{"compound": "tetragonal Pt6NiFe", "space_group": "No. 139", "method": "rSCAN", "remark": "doubtful: it includes the strain energy of another functional's geometry", "formation enthalpy [eV per atom]": -0.20}
{"compound": "trigonal Nb2MnS4Se2", "space_group": "No. 156", "system": "FM state", "method": "DFT-LDA", "magnetic moment [Bohr magnetons per atom]": 0.23}
{"compound": "monoclinic Al7Cu6Pd", "space_group": "No. 10", "method": "r²SCAN+rVV10", "formation enthalpy [eV per atom]": -0.29}
{"compound": "cubic MnCrTa2", "space_group": "No. 225", "method": "r2SCAN meta-GGA", "bulk modulus [GPa]": 243}
{"compound": "C19H14F6N2", "space_group": "P-1", "system": "at 1.5 GPa", "method": "HSE06+D3", "volume [Å³ per atom]": 9.2, "experiment": "C19H14F6N2 (P-1) at ambient pressure: volume = 10.38 Å³/atom (90 K, diffraction)"}
{"compound": "Ni5Al3", "space_group": "P3m1", "system": "no spin", "method": "r2SCAN meta-GGA", "average DOS within approximately ±0.4 eV of the Fermi level [states/eV per atom]": 1.175}
{"compound": "K2CuAuC4", "space_group": "P4/mmm", "method": "DFT-LDA", "volume [Å³ per atom]": 20.9}
{"compound": "orthorhombic NbS3", "space_group": "No. 63", "method": "HSE06+D3(BJ)", "calculated E_g [eV]": 0.00, "experiment": "NbS3 (type II, P21/m): band gap = 0.38 eV (Peierls gap 2Δ of the charge-density-wave state)"}
{"compound": "tetragonal Co2YAs2", "space_group": "No. 139", "method": "r2SCAN meta-GGA", "volume [Å³ per atom]": 15.7}
{"compound": "trigonal IrLaSbO6", "space_group": "No. 162", "method": "r2SCAN meta-GGA", "formation enthalpy [eV per atom]": -1.99}
{"compound": "orthorhombic ScCuBe2Te4", "space_group": "No. 42", "method": "HSE06 hybrid DFT", "remark": "doubtful: a label or description may not fit the structure that was computed", "unit-cell parameter a [Å]": 8.206, "b [Å]": 8.207}
{"compound": "orthorhombic Pt3Pd3Rh2", "space_group": "No. 21", "method": "r2SCAN meta-GGA", "average DOS within approximately ±0.2 eV of the Fermi level [states/eV per atom]": 1.823}